Compound	Symmetry	System	experiment	Functional	Remark	Result
Sc2GaN3	Immm	+1.2% biaxial strain in the (001) plane	-	r²SCAN	-	strain energy per atom 4.452 meV/atom; average in-plane stress (tensile positive) 5.640 GPa
Ti₂W₅	R3̄m, No. 166	-	-	PET-MAD-S 1.6 (machine-learned potential)	-	min. optical phonon freq. at Γ (imag. as negative) 111.5 1/cm
SrC₂	C2/m, No. 12	-	-	PBEsol	-	⟨dNN⟩ (Sr site, 9-fold coordination) 2.868 Å
ordered Sr₀.₅Ca₀.₅CuSi	P4mm, No. 99	-	-	r²SCAN	-	electron-phonon resistivity at 300 K 23.5 μΩ·cm
Ag₄Al₃	Immm, No. 71	under biaxial strain of -1% in the (001) plane	-	vdW-DF-cx	-	calculated band-gap energy 0.00 eV
ScBiS	P4/nmm, No. 129	-	-	LAK	doubtful: it includes the strain energy of another functional's geometry	enthalpy of formation -0.89 eV/atom
TiNbCu₃Al₃	P4mm, No. 99	-	-	HSE06	-	enthalpy of formation -0.10 eV/atom
NiPbF₆	R3̄, No. 148	-	a = 5.21, c = 14 Å	PBEsol	-	a-axis lattice constant 5.173 Å; cell parameter along the c axis 14.12 Å; density 5.781 g/cm³; average distance from each atom to its closest neighbor 1.969 Å